Calculated properties

We ran PBE on orthorhombic CaTaO2N [No. 26] and found that its computed direct band gap is 1.82 eV. As measured, CaTaO2N (orthorhombic perovskite, Pnma) has a band gap of 2.4 eV (powder, diffuse reflectance).